First-principles data

cotunnite-type SrH2 (Pnma) by GGA-PBEsol -> ρ 3.471 g cm⁻³, nearest-neighbor distance averaged over all atoms 2.449 Å, unit cell dimension a 6.247 Å, unit-cell edge length b 3.813 Å, c 7.201 Å, average distance from the Sr site to its 9 nearest neighbors 2.558 Å [experiment: density 3.27 g/cm³ (distorted PbCl2 type), a = 6.361, b = 3.857, c = 7.303 Å (293 K, diffraction, on the paper's own axes)]
Ag2PtF6 (P-3m1) by r2SCAN meta-GGA (remark: without LO-TO splitting) -> highest Γ-point phonon frequency 574 cm^-1
TiLi2Al (Fm-3m) by MACE-MPA-0 (machine-learned potential) -> softest optical mode frequency at q = 0 (negative if unstable) 199.1 cm^-1
Ni8GeSi3 (Pm), -1.2% uniaxial strain along [001] by GGA-PBE -> first-shell Ni bond distance (max.) 2.867 Å, average transverse strain 0.514 %
Si9Ge3N16 (P1) by GGA-PBE -> softest optical mode frequency at q = 0 (negative if unstable) 151.5 cm^-1, average electronic part of the relative permittivity 4.514, n_avg (long-wavelength limit, mean over directions) 2.125
ZrW2 (Fd-3m), -3.6% biaxial strain in the (001) plane by PW91+SOC -> calculated band gap 0.0 eV [experiment: unstrained ZrW2 (Fd-3m): band gap 0 eV (a metal, no gap)]
Li4AgCl5 (Immm) by PET-OMat-S (machine-learned potential) -> Voigt–Reuss–Hill shear modulus 15.67 GPa, isotropic Young's modulus in the Voigt–Reuss–Hill (VRH) scheme 40.56 GPa, Poisson's ratio (Voigt–Reuss–Hill average) 0.294, polycrystalline longitudinal sound velocity 4.355 km s⁻¹, shear sound speed (polycrystalline) 2.352 km s⁻¹, Debye temperature ΘD from the average sound velocity 296.4 K
Na2O (Pn-3m) by r2SCAN meta-GGA -> volume per atom 21 Å³/atom [experiment: Na2O (Fm-3m): volume 14.25 Å³/atom (diffraction)]
InTe (C2/m) by optB88-vdW (remark: doubtful: the gap is so narrow that the bands may be crossed or inverted) -> calculated band gap 0.1 eV [experiment: InTe (I4/mcm): band gap 0.22 eV (polycrystal, optical absorption)]
BiSbSe3, sheet, +2.4% biaxial strain in its plane by GGA-PBE -> nearest-neighbor distance averaged over all atoms 2.904 Å, vertical height h between the lowest and highest atoms 6.806 Å, shortest center-to-vertex distance in the Se coordination polyhedron 2.846 Å, first-shell Se bond distance (max.) 3.115 Å
ε-CoSi, +1% biaxial strain in the (111) plane by GGA-PBE -> E(ε) − E(0) 2.641 meV per atom, direction-averaged in-plane stress σip (positive for tension) 4.009 GPa
Ga2AsBr (R3m), -1% biaxial strain in the (0001) plane by PBE0@PBE (remark: doubtful: the step to a band edge, which was taken from another method's bands, may not hold here) -> calculated band gap 2.4 eV
Sr4Co6SeO16 (Fmm2) by PBE+U -> unit cell dimension a 13.77 Å, unit-cell edge length b 13.78 Å, c 9.765 Å
PbAs2S4 (Pnma), -0.75% biaxial strain in the (010) plane by GGA-PBE -> unit cell dimension a 9.396 Å, unit-cell edge length b 3.765 Å, c 18.39 Å, ρ 4.953 g cm⁻³, nearest-neighbor distance averaged over all atoms 2.431 Å, shortest center-to-vertex distance in the S coordination polyhedron 2.285 Å [experiment: PbAs2S4 (Pnma): a = 7.89, b = 4.19, c = 19.62 Å (diffraction, on the paper's own axes); unstrained PbAs2S4 (sartorite, P21/c): density 5.05 g/cm³ (measured specific gravity)]
Nb3VCN3 (Pmm2), +1% uniaxial strain along [010] by GGA-PBE -> electronic density of states near the Fermi level (within about 0.2 eV) 0.567 states/eV per atom, E(ε) − E(0) 1.685 meV per atom, longitudinal stress in uniaxial tension (+) or compression (−) 5.440 GPa
PbCoSO (Cmcm) by RPBE -> electronic density of states near the Fermi level (within about 0.2 eV) 0.414 states/eV per atom, electron spin polarization in an energy window around EF -94.53 %, highest spin moment of any atom 2.330 μ_B
alpha-SnO (P4/nmm), +2.4% uniaxial strain along [001], other dimensions held by DFT-LDA (remark: without LO-TO splitting) -> highest Γ-point phonon frequency 470 cm^-1
Al2CS (R3m) by GGA-PBE (remark: without LO-TO splitting) -> highest Γ-point phonon frequency 717 cm^-1
LiCdF3 (Pm-3m) by GW (G0W0@LDA) -> calculated band gap 4.0 eV
β-Si3N4 (P63/m), +1.5% shear strain between [1-100] and [11-20] by GGA-PBE -> nearest-neighbor distance averaged over all atoms 1.744 Å, shortest center-to-vertex distance in the N coordination polyhedron 1.740 Å, first-shell N bond distance (max.) 1.751 Å
Ni3Cu3Sn2 (Pm) by GGA-PBE -> electronic density of states near the Fermi level (within about 0.2 eV) 0.490 states/eV per atom
HfZr3Si4 (Pm) by MS2 -> calculated band gap 0.0 eV
WTi4C5 (R-3m) by GGA-PBEsol -> electronic density of states near the Fermi level (within about 0.2 eV) 0.246 states/eV per atom
α-cristobalite SiO2 (P4_12_12) by GGA-PBEsol -> volume per atom 15 Å³/atom [experiment: volume 14.35 Å³/atom (diffraction)]
wurtzite SiGe (P63mc), +2% uniaxial strain along [1-100] by HSE06@PBE -> calculated minimum direct band gap 0.723 eV
BaSrTi2O6 (Pmm2), +2.4% uniaxial strain along [001] by SCAN -> me* 0.75 m_0
Co2GaAl (P4/mmm) by GGA-PBE -> unit cell dimension a 2.876 Å, c 5.741 Å, ρ 7.505 g cm⁻³, nearest-neighbor distance averaged over all atoms 2.487 Å, shortest center-to-vertex distance in the Co coordination polyhedron 2.485 Å, first-shell Co bond distance (max.) 2.493 Å
Ti3C2Si (P63/mmc), +0.8% biaxial strain in the (0001) plane by GGA-PBEsol -> volume per atom 12 Å³/atom [experiment: unstrained Ti3C2Si (P63/mmc): volume 12.06 Å³/atom (diffraction)]
TaFeGe (P-62m), spins alternating (0001) planes by GGA-PBEsol -> volume per atom 14 Å³/atom
AuCd (Pm-3m), on the lattice of AuZn by LDA (VWN) -> electronic density of states near the Fermi level (within about 0.2 eV) 0.220 states/eV per atom
Mg2LaTe3F (P-6m2), +2.4% biaxial strain in the (0001) plane, other dimensions held by GGA-PBEsol -> calculated minimum direct band gap 1.360 eV
2H-AlP by GGA-PBEsol -> Voigt–Reuss–Hill shear modulus 44.30 GPa, isotropic Young's modulus in the Voigt–Reuss–Hill (VRH) scheme 113.6 GPa, C11 152.4 GPa, C12 61.01 GPa, C13 45.69 GPa